Computed values

| compound | space group | system | functional | remark | formation energy from the elements [eV/atom] | observed |
|---|---|---|---|---|---|---|
| Ca3VO4 | Pm-3m | - | DFT-PBE | doubtful: it includes the strain energy of another functional's geometry | -2.51 | - |
| CsRbMg2F6 | P-6m2 | - | DFT (LDA) | - | -3.32 | - |
| Sb4S3Se3 | - | 2D slab | DFT-PBE | - | -0.23 | - |
| Mn3BN3 | P4/mmm, tetragonal | - | DFT-PBEsol | doubtful | -0.16 | - |
| PdNiSi2 | Pmn2_1, orthorhombic | - | MACE-MPA-0 (machine-learned potential) | - | -0.49 | - |
| TiTaNbN3 | Imm2 | - | DFT (LDA) | - | -1.88 | - |
| Y2ScAlN4 | P4mm, tetragonal | - | DFT (LDA) | - | -1.89 | - |
| rhombohedral KIO3 | - | initial structure: R3m | DFT (r2SCAN) | doubtful | -1.10 | KIO3 (P1): formation enthalpy = -501.4 kJ/mol (298 K) |
| KNbSe3 | R3m, rhombohedral | - | SCAN | doubtful: it includes the strain energy of another functional's geometry | -0.92 | - |
| InP | R-3m | - | DFT (r2SCAN) | doubtful: it includes the strain energy of another functional's geometry | -0.25 | InP (F-43m): formation enthalpy = -22.3 kcal/mol (298 K) |
| NiAs-type IrSn | - | - | DFT-PBE | - | -0.22 | - |
| CuGeO2 | P4/nmm, tetragonal | - | MACE-MPA-0 (machine-learned potential) | doubtful: it includes the strain energy of another functional's geometry | -0.87 | - |
| Pd2In3 | P-3m1, trigonal | - | DFT-PBE | - | -0.46 | formation enthalpy = -276.2 kJ/mol (powder, 320 K, liquid-tin solution calorimetry) |
| WSSe | P-6m2, hexagonal | - | DFT (LDA) | - | -0.80 | - |
| ZrPbSi3Ge5 | P1, triclinic | - | DFT (LDA) | - | 0.16 | - |
| ZrTiN2 | P-6m2 | started as P3m1 | PET-OMAD-S (machine-learned potential) | - | -1.85 | - |